Relaxed structures from a DFT study of Si (Fd-3m) with Mn on 0.781% of the Si sites (3.9×10²⁰ cm⁻³); periodic array of neutral dopants, at the undoped r2SCAN lattice

They can include metastable forms, forms that only their symmetry keeps from distorting, and reference structures, such as a clean host or a free molecule. Many lattices were held, and may come from another functional.

A doped cell (1 Mn and 127 Si atoms, net moment 3 μB), relaxed in r2SCAN on the undoped crystal's lattice:
128
Lattice="0 10.8887 10.8887 10.8887 0 10.8887 10.8887 10.8887 0" pbc="T T T"
Si 0.675 0.679 0.686
Si 3.404 3.408 0.686
Si 6.124 6.125 0.68
Si 8.847 8.848 0.68
Si 3.403 0.681 3.403
Si 0.682 3.401 3.402
Si 6.124 3.402 3.403
Si 3.405 6.125 3.403
Si 8.847 6.125 3.403
Si 6.124 8.848 3.403
Si 11.57 8.848 3.403
Si 8.847 11.567 3.403
Si 4.764 4.764 4.764
Si 7.485 7.487 4.764
Si 10.208 10.208 4.764
Si 12.931 12.93 4.765
Si 6.125 0.681 6.125
Si 3.403 3.403 6.125
Si 8.847 3.402 6.125
Si 0.682 6.125 6.126
Si 6.124 6.125 6.125
Si 11.57 6.125 6.125
Si 3.404 8.842 6.12
Si 8.847 8.848 6.125
Si 14.291 8.847 6.125
Si 6.13 11.568 6.12
Si 11.569 11.569 6.125
Si 8.847 14.29 6.126
Si 7.486 4.764 7.486
Si 4.763 7.485 7.487
Si 10.208 7.486 7.486
Si 7.487 10.209 7.487
Si 12.93 10.208 7.486
Si 10.209 12.93 7.486
Si 15.653 12.93 7.486
Si 12.931 15.652 7.486
Si 8.847 0.681 8.847
Si 6.125 3.403 8.847
Si 11.564 3.408 8.846
Si 3.403 6.124 8.847
Si 8.847 6.125 8.845
Si 14.291 6.125 8.847
Si 0.675 8.842 8.848
Si 6.13 8.842 8.846
Si 11.569 8.847 8.847
Si 17.014 8.847 8.847
Mn 3.403 11.569 8.847
Si 8.848 11.569 8.847
Si 14.291 11.569 8.847
Si 6.13 14.297 8.848
Si 11.569 14.292 8.847
Si 8.847 17.014 8.849
Si 10.203 4.769 10.208
Si 7.491 7.481 10.208
Si 12.931 7.487 10.208
Si 4.798 10.174 10.242
Si 10.209 10.209 10.208
Si 15.653 10.208 10.208
Si 7.487 12.929 10.207
Si 12.93 12.93 10.208
Si 18.374 12.93 10.208
Si 10.208 15.653 10.208
Si 15.652 15.652 10.208
Si 12.931 18.374 10.207
Si 8.848 3.401 11.568
Si 6.124 6.125 11.568
Si 11.57 6.124 11.568
Si 3.402 8.842 11.575
Si 8.846 8.848 11.568
Si 14.292 8.847 11.569
Si 6.13 11.57 11.575
Si 11.569 11.569 11.569
Si 17.014 11.569 11.569
Si 8.847 14.291 11.569
Si 14.291 14.292 11.569
Si 11.57 17.014 11.569
Si 12.93 4.769 12.936
Si 10.208 7.486 12.93
Si 15.653 7.486 12.93
Si 7.491 10.208 12.936
Si 12.931 10.209 12.93
Si 18.375 10.208 12.93
Si 4.763 12.929 12.931
Si 10.208 12.931 12.93
Si 15.652 12.93 12.93
Si 21.092 12.93 12.936
Si 7.485 15.652 12.93
Si 12.93 15.653 12.93
Si 18.375 15.652 12.93
Si 10.209 18.375 12.93
Si 15.652 18.369 12.936
Si 12.931 21.098 12.931
Si 8.847 6.125 14.291
Si 6.124 8.848 14.291
Si 11.57 8.848 14.292
Si 8.847 11.572 14.291
Si 14.291 11.569 14.291
Si 11.57 14.291 14.291
Si 17.012 14.29 14.292
Si 14.289 17.014 14.291
Si 12.93 7.481 15.647
Si 10.203 10.208 15.647
Si 18.38 12.93 15.647
Si 15.652 15.658 15.647
Si 15.652 10.209 15.652
Si 7.486 12.931 15.652
Si 12.931 12.929 15.652
Si 10.209 15.652 15.653
Si 21.097 15.652 15.653
Si 12.93 18.374 15.652
Si 18.375 18.375 15.653
Si 15.652 21.097 15.653
Si 8.848 8.848 17.015
Si 11.564 11.57 17.008
Si 14.29 14.297 17.008
Si 17.012 17.013 17.015
Si 12.896 10.174 18.341
Si 15.686 12.964 18.341
Si 10.208 12.929 18.376
Si 12.931 15.653 18.376
Si 18.38 15.658 18.375
Si 15.652 18.375 18.375
Si 21.092 18.369 18.375
Si 18.374 21.097 18.375
Si 12.896 12.964 21.131
Si 15.652 15.653 21.096
Si 18.375 18.374 21.097
Si 21.096 21.098 21.096
